Computed values

Calculations on orthorhombic cadmium zirconium selenide (CdZr$_3$Se) (No. 63) with DFT (PBEsol) yield a volume of 21.6 Å³ per atom. Calculations on hexagonal hafnium sulfide (Hf$_2$S) (No. 194) with SOGGA yield a volume of 18.6 Å³ per atom. With DFT (PBEsol), we obtain for IrSn2 (Fm-3m) (+0.75% biaxial strain in the (110) plane) a volume of 21.3 Å³ per atom. Experimentally, unstrained IrSn2 (Fm-3m) has a volume of 21.22 Å³/atom (diffraction). Calculations on rhombohedral barium lanthanum lead oxide (BaLa$_2$PbO$_6$) (No. 148) with DFT (PBEsol) yield a volume of 17.7 Å³ per atom. Calculations on HCl (Pnma) (at 3 GPa) with DFT-LDA yield a volume of 13.1 Å³ per atom. As measured, HCl (Cmc21) at ambient pressure has a volume of 19.77 Å³/atom (diffraction). With r²SCAN+rVV10, we obtain for triclinic nickel tantalum chloride (NiTa$_2$Cl$_{12}$) (No. 2) a volume of 23.3 Å³ per atom. Calculations on tetragonal Ti-Mo-Co compound Ti$_5$MoCo$_4$ (No. 123) (ε$_{biax}$ = +1.5% in the (001) plane) with SevenNet-0 (machine-learned potential) yield a volume of 13.8 Å³ per atom. Calculations on TaNb2Mo3 (P2/m) (-0.5% biaxial strain in the (001) plane) with DFT (PBEsol) yield a volume of 16.2 Å³ per atom. Calculations on monoclinic Y$_6$AsBi$_3$Sb$_2$ (No. 5) with DFT (PBEsol) yield a volume of 28.5 Å³ per atom. Calculations on triclinic C$_8$H$_6$I$_4$ (No. 2) (P = 6 GPa) with DFT-LDA yield a volume of 12.6 Å³ per atom. Calculations on Fe3Si (Fm-3m) with TM yield a volume of 10.7 Å³ per atom. As measured, it has a volume of 11.24 Å³/atom (diffraction). With vdW-DF2, we obtain for orthorhombic lead tin magnesium telluride (PbSnMgTe$_3$) (No. 44) (ε$_{biax}$ = +3% in the (100) plane) a volume of 37.1 Å³ per atom. Calculations on D023 Pd$_3$Mn (ε$_{biax}$ = +1% in the (100) plane) with DFT (PBEsol) yield a volume of 14.4 Å³ per atom. As measured, unstrained Pd3Mn (I4/mmm) has a volume of 14.83 Å³/atom (diffraction). With mBEEF, we obtain for β-BeO (ε$_{biax}$ = +3% in the (100) plane) a volume of 7.4 Å³ per atom. As measured, unstrained BeO (P42/mnm) has a volume of 6.97 Å³/atom (diffraction). With r2SCAN meta-GGA, we obtain for tetragonal barium silver copper arsenide (BaAgCuAs$_2$) (No. 129) a volume of 21.5 Å³ per atom. With MACE-MPA-0 (machine-learned potential), we obtain for Tl2HgSnS4 (C2) a volume of 28.9 Å³ per atom.